Simulation summary

Formula; Symmetry; System; Theory; Result; measured
chalcopyrite magnesium silicon phosphide; I-42d; -2% uniaxial strain along [110]; AM05; volume per atom 21.0 A^3/atom; unstrained MgSiP2 (I-42d): volume = 20.65 Å³/atom (diffraction)
AgAuSn4; P4/mmm; -; PET-OMat-S (machine-learned potential); ΔE_f -0.05 eV per atom; -
Pd3Sn; Pmmn; -; vdW-DF2; volume per atom 18.3 A^3/atom; Pd3Sn (Pm-3m): volume = 15.71 Å³/atom (diffraction)
InGaAlAs3; Cc; -; GFN1-xTB (tight binding); θ_D from elastic constants 241.0 K; -